Simulation summary

PET-OMat-S (machine-learned potential) run on W₅Ge₃ (tungsten germanide) (P6₃/mcm) finished: lowest optical phonon at the zone centre (negative if imaginary) = 45.81 cm⁻¹
MACE-MPA-0 (machine-learned potential) run on Hf₃MoC₄ (hafnium molybdenum carbide) (Pm3̄m) finished: lowest optical phonon at the zone centre (negative if imaginary) = 137.1 cm⁻¹
DFT (PBEsol) run on SrGaGeH (P3m1), -1% biaxial strain parallel to (101̄0) finished: lowest optical phonon at the zone centre (negative if imaginary) = 121.4 cm⁻¹
DFT (PBEsol) run on Al₂NP (P3m1), +2% biaxial strain parallel to (0001) finished: lowest optical phonon at the zone centre (negative if imaginary) = 146.4 cm⁻¹
DFT (r2SCAN) run on hcp Ru (P63/mmc), -3.6% biaxial strain in the (11-20) plane, other dimensions held finished: lowest optical phonon at the zone centre (negative if imaginary) = 224.2 cm⁻¹
DFT (PBE) run on TaSbBr, sheet, on the lattice of TaAsBr finished: lowest optical phonon at the zone centre (negative if imaginary) = 67.08 cm⁻¹
DFT (PBEsol) run on cristobalite-like boron phosphate finished: lowest optical phonon at the zone centre (negative if imaginary) = 222.9 cm⁻¹, mean electronic relative permittivity = 2.634, long-wavelength refractive index (mean over directions) = 1.623, birefringence (extraordinary less ordinary index) = 0.007 [measured: electronic permittivity 2.7 (tetragonal I-4, single crystal, in the basal plane, 300 K, FTIR reflectivity), refractive index 1.597 (high-cristobalite type, at 589 nm, mean index), size of the birefringence 0.0052 (at 1014 nm)]
DFT (PBEsol) run on Ge5C3 (P-43m) finished: lowest optical phonon at the zone centre (negative if imaginary) = 133.8 cm⁻¹
SevenNet-l3i5 (machine-learned potential) run on FeIr₂Ni intermetallic (P4/mmm) (remark: not the ground state) finished: lowest optical phonon at the zone centre (negative if imaginary) = 84.50 cm⁻¹
DFT (PBEsol) run on ordered Mg₀.₅Zn₀.₅O (R3̄m), -1% axial strain in the [0001] direction finished: lowest optical phonon at the zone centre (negative if imaginary) = 110.6 cm⁻¹, mean electronic relative permittivity = 4.097, long-wavelength refractive index (mean over directions) = 2.024
DFT (PBE) run on zinc-blende CdS (F-43m), +0.75% biaxial strain in the (111) plane finished: lowest optical phonon at the zone centre (negative if imaginary) = 212.0 cm⁻¹
DFT-LDA run on rutile titania finished: lowest optical phonon at the zone centre (negative if imaginary) = 110.5 cm⁻¹, mean electronic relative permittivity = 8.029, long-wavelength refractive index (mean over directions) = 2.833, birefringence (extraordinary less ordinary index) = 0.239 [measured: electronic permittivity 7.37 (rutile, weighted mean over directions), refractive index 2.616 (rutile, at 589 nm, lower of two principal indices), size of the birefringence 0.287 (rutile, visible)]
SevenNet-0+D3(BJ) (machine-learned potential) run on Lu4InNbO10 (Cc) finished: lowest optical phonon at the zone centre (negative if imaginary) = 36.82 cm⁻¹
SevenNet-0 (machine-learned potential) run on NbOTe (Cmmm) finished: lowest optical phonon at the zone centre (negative if imaginary) = -144.5 cm⁻¹
revPBE run on ordered Ga₀.₅Al₀.₅Sb (P3m1) finished: lowest optical phonon at the zone centre (negative if imaginary) = 46.58 cm⁻¹
SevenNet-0 (machine-learned potential) run on Sr2ZrRuO6 (C2/m) finished: lowest optical phonon at the zone centre (negative if imaginary) = 55.59 cm⁻¹
SevenNet-0 (machine-learned potential) run on LaAgAl3 (I4mm) finished: lowest optical phonon at the zone centre (negative if imaginary) = 72.25 cm⁻¹
SevenNet-l3i5+D3(BJ) (machine-learned potential) run on YGaO₃ (yttrium gallium oxide) (R32) finished: lowest optical phonon at the zone centre (negative if imaginary) = 126.4 cm⁻¹
DFT (PBEsol) run on ordered Ge₀.₂₅Si₀.₇₅ (Pmn2₁), -0.75% biaxial strain parallel to (001) finished: lowest optical phonon at the zone centre (negative if imaginary) = 94.67 cm⁻¹
DFT (PBE) run on Ni₂In₃ intermetallic (P3̄m1), -1% biaxial strain parallel to (0001) finished: lowest optical phonon at the zone centre (negative if imaginary) = 107.3 cm⁻¹
DFT (PBE) run on KO3Br (R3m) finished: lowest optical phonon at the zone centre (negative if imaginary) = 66.79 cm⁻¹, mean electronic relative permittivity = 2.721, long-wavelength refractive index (mean over directions) = 1.650, birefringence (extraordinary less ordinary index) = -0.141 [measured: refractive index 1.678 (powder, at 589 nm, in the basal plane, grain immersion)]
PET-OMat-S (machine-learned potential) run on Hf₄AlN₃ (hafnium aluminum nitride) (P6₃/mmc) finished: lowest optical phonon at the zone centre (negative if imaginary) = 35.57 cm⁻¹
PET-MAD-S 1.6 (machine-learned potential) run on PtCu₂ intermetallic (P3̄m1), ε_biax = +1.5% in the (0001) plane, all other strains zero finished: lowest optical phonon at the zone centre (negative if imaginary) = 81.87 cm⁻¹
DFT (PBE) run on NiMgZn₂ intermetallic (P4/mmm), using the NiHgZn₂ cell parameters finished: lowest optical phonon at the zone centre (negative if imaginary) = 113.2 cm⁻¹